Computed values

Q: What does DFT-LDA give for LiMgO2 in P4/mmm (at 10 GPa)?
A: The average DOS within approximately ±0.2 eV of the Fermi level is 0.608 states/eV per atom and the mean Fermi speed is 3.172 10⁵ m/s.

Experimentally, ReTi (Pm-3m) has a volume of 14.95 Å³/atom (diffraction).
Q: What does DFT-LDA give for ReTi in Cmmm, orthorhombic?
A: The V/N is 14.5 Å3/atom.

Q: What does DFT (PBE) give for CsCl-type CuTi (started as P4/mmm) (remark: doubtful)?
A: The average DOS within approximately ±0.2 eV of the Fermi level is 0.802 states/eV per atom and the spin polarization near the Fermi level is -4.04 %.

Q: What does MACE-MPA-0 (machine-learned potential) give for GaTlSeTe in C2, monoclinic?
A: The modulus of rigidity (Hill average) is 8.26 GPa, the Young's modulus (Voigt–Reuss–Hill average) is 20.59 GPa, the Poisson's ratio (Hill) is 0.247, the polycrystalline longitudinal sound velocity is 1.988 km/s, the polycrystalline transverse sound velocity is 1.153 km/s and the θ_D from elastic constants is 119.8 K.

Task: estimate the DFT (PBE) result for RuZrC in P-62m, hexagonal (-1.2% biaxial strain in the (11-20) plane).
Answer: V/N 12.6 Å3/atom

Task: estimate the DFT (PBEsol) result for FeCoB in Fmmm.
Answer: V/N 8.5 Å3/atom

Task: estimate the DFT (PBEsol) result for Hf2Ti3N5 in R-3m (+2.4% uniaxial strain along [0001]).
Answer: V/N 10.2 Å3/atom

Task: estimate the PET-OMat-S (machine-learned potential) result for VTa3O10 in Pmm2, orthorhombic (remark: without LO-TO splitting).
Answer: top zone-centre optical mode 883 cm-1

Q: What does DFT-LDA give for NiPtCo in Imm2, orthorhombic (+1.5% uniaxial strain along [100], other dimensions held)?
A: The magnetic moment per atom is 0.91 μB/atom.

Experiment gives unstrained Ni3Fe (Cu3Au type, Pm-3m) a saturation moment per atom of 1.2 μB (0 K, ordered state).
Q: What does optB88-vdW give for awaruite (Ni3Fe) (+0.5% uniaxial strain along [001])?
A: The magnetic moment per atom is 1.16 μB/atom.

Q: What does SevenNet-l3i5 (machine-learned potential) give for Sn5Ge4C in R3m, rhombohedral?
A: The C44 is 16.04 GPa.

When unstrained InSb (zinc blende, F-43m) is measured, the highest zone-centre phonon is 180 cm⁻¹ (Raman spectroscopy).
Task: estimate the DFT-LDA result for wurtzite InSb (+1% biaxial strain in the (0001) plane) (remark: without LO-TO splitting).
Answer: top zone-centre optical mode 176 cm-1